DFT results

formula, symmetry, method, remark, ΔEf [eV/atom], observed
Heusler LiPd2Ga, Fm-3m, r2SCAN meta-GGA, doubtful: it includes the strain energy of another functional's geometry, -0.70, -
L12 TiPt3, Pm-3m, rev-vdW-DF2, doubtful: it includes the strain energy of another functional's geometry, -0.87, -
monoclinic ReS4W, #6, PBE+D3(BJ), -, -0.66, -
monoclinic KNaRb2S6, #8, DFT (PBEsol), -, -0.79, -
orthorhombic N2OScTa, #65, r2SCAN+rVV10, doubtful: it includes the strain energy of another functional's geometry, -2.15, -
PbSiS3, R3c, RPBE, doubtful: it includes the strain energy of another functional's geometry, -0.43, -
tetragonal AgCl2Cs, #129, PBE+D3(BJ), -, -1.35, -
monoclinic N8O6ScSi6Y3, #8, r2SCAN meta-GGA, doubtful: it includes the strain energy of another functional's geometry, -2.34, -
Ti2TaNbO8, Immm, DFT (PBEsol), -, -2.94, -
CsI3, Pnma, SCAN, doubtful: it includes the strain energy of another functional's geometry, -1.15, "formation enthalpy -361.9 kJ/mol, or -0.9377 eV/atom (298.15 K, National Bureau of Standards evaluation of measurements)"
monoclinic C3In6STe2, #8, DFT (PBE), -, 0.38, -
rhombohedral BiSbSnTe4, #160, revTPSS, doubtful: it includes the strain energy of another functional's geometry, -0.23, -
PdNiB, Pmn21, SevenNet-0 (machine-learned potential), -, -0.19, -
monoclinic CuNi3Pt2, #10, PET-OMat-S (machine-learned potential), -, -0.07, -
monoclinic SSb2SeTe, #10, PBE+D3(BJ), -, -0.20, -
tetragonal CrN2Nb2W, #99, PET-OMat-S (machine-learned potential), -, -0.68, -
alpha-Ge3N4, -, DFT-LDA, doubtful, -0.34, Ge3N4 (phase not stated): formation enthalpy -68.2 kJ/mol (298 K)
MgCd4STe4, Cm, r2SCAN+D3(BJ), doubtful: it includes the strain energy of another functional's geometry, -0.67, -
YAuTi2O6, Pmn21, DFT (PBEsol), -, -2.67, -
FeB-type HfSi, -, PW91, doubtful: it includes the strain energy of another functional's geometry, -0.79, formation enthalpy -142 kJ/mol (298 K)
tetragonal Cu2Ni, #139, PW91, -, 0.03, -
NaLiAl2S4, P3m1, DFT (PBE), -, -1.06, -
TaP4, P4/mmm, AM05, -, -0.28, -
α-SeSn, #62, PET-OMat-S (machine-learned potential), doubtful: it includes the strain energy of another functional's geometry, -0.44, formation enthalpy -21.5 kcal/mol (298 K)